compound, space group, case, experimental value, method, remark, result
TiFe3O6, R3, -, -, PBE, -, volume 10 Å³ per atom
Sc3Ga3WO12, R3, -, -, revTPSS, doubtful, effective mass of electrons 3.70 m_0
NiAs-type chromium(II) telluride, -, NSP calculation, -, r2SCAN, doubtful: it includes the strain energy of another functional's geometry, energy relative to the FM-initialized state 1347 meV per Cr atom
manganese aluminium boride MAB phase, -, -, "a = 2.922, b = 11.072, c = 2.897 Å (powder XRD, on the paper's own axes)", PBE, -, lattice parameter along the a axis 2.893 Å; b-axis lattice constant 11.07 Å; unit cell dimension c 2.830 Å; density ρ 5.807 g cm⁻³; avg. NN distance r_NN 2.007 Å; shortest B nearest-neighbour distance 1.744 Å
HfWO5, Pmn21, under biaxial strain of +1% in the (100) plane, -, PBE, -, effective mass of electrons 0.81 m_0
In3Al2PSb4, R3m, -, -, PBE, -, formation energy -0.1 eV/atom
W2Mo2SeTe7, Pm, -, -, r²SCAN+rVV10, -, shortest Se nearest-neighbour distance 2.634 Å; longest Se bond length in the first coordination shell 2.721 Å
ordered Sn0.5Si0.5O2, Cmmm, under biaxial strain of +1% in the (010) plane, -, PBEsol, -, calculated energy band gap 1.5 eV
rock salt tin monotelluride, Fm-3m, -, volume = 31.45 Å³/atom (diffraction), vdW-DF-cx, -, volume 32 Å³ per atom
hexagonal diamond (carbon), -, under biaxial strain of +2% in the (0001) plane, "unstrained C (diamond, Fd-3m): highest zone-centre phonon = 1332 cm⁻¹ (single crystal, Raman)", MACE-MPA-0 (machine-learned potential), without LO-TO splitting, top zone-centre optical mode 1205 cm⁻¹
rock salt yttrium mononitride, Fm-3m, under biaxial strain of -0.8% in the (001) plane, -, PET-OMat-S (machine-learned potential), -, "elastic strain energy 2.066 meV atom⁻¹; average in-plane normal stress (+ tensile, − compressive) -2.855 GPa"
tantalum(V) oxide (Ta2O5), Pmm2, uniaxial strain ε = -1.5% along [010], unstrained Ta2O5 (Pmmm): volume = 12.73 Å³/atom (diffraction), PBEsol, -, volume 12 Å³ per atom